First-principles data

crystal & system & experiment & functional & calculated lowest direct band-gap energy E$_{dir}$ [eV] \\
\hline
cubic LAO & uniaxial strain ε = -1.6% along [111] & unstrained LaAlO3 (R-3c): band gap = 5.6 eV (single crystal, optical measurement) & HSE06@PBE & 5.232 \\